Compound & Space group & System & Functional & Atomic volume [A^3/atom] & measured \\
\hline
triclinic W₄S₆TeSe & P1 & - & PET-OMat-S+D3(BJ) (machine-learned potential) & 18.9 & - \\
tetragonal silica & I4₁/amd & - & HSE06 & 8.5 & SiO2 (P3221): volume = 13.03 Å³/atom (diffraction) \\
tetragonal TiNb₄ & I4/m & - & r2SCAN & 17.8 & - \\
hexagonal LaPt & P6₃/mmc & - & rev-vdW-DF2 & 26.9 & - \\
rhombohedral SiCl₃ & R3̄ & - & r²SCAN+D3(BJ) & 28.3 & - \\
rhombohedral CaSiBr₆ & R3̄ & - & PBEsol & 27.8 & - \\
Ge3Sn2SeTe4 & Imm2 & +1% biaxial strain in the (001) plane & SOGGA & 27.0 & - \\
tetragonal Y₂Ga₂Si₂N & I4/mmm & - & PBEsol & 17.9 & - \\
tetragonal Pt₅CoAl₄ & P4/mmm & - & PET-OMat-S (machine-learned potential) & 14.4 & - \\
yttrium orthoaluminate perovskite & - & -0.5% biaxial strain in the (001) plane & PET-MAD-S 1.6 (machine-learned potential) & 10.1 & unstrained YAlO3 (P63/mmc): volume = 12.34 Å³/atom (diffraction) \\
tetragonal YScS & P4/nmm & - & r2SCAN & 20.1 & - \\
orthorhombic V₃GaN & Cmcm & - & MACE-MPA-0 (machine-learned potential) & 12.0 & - \\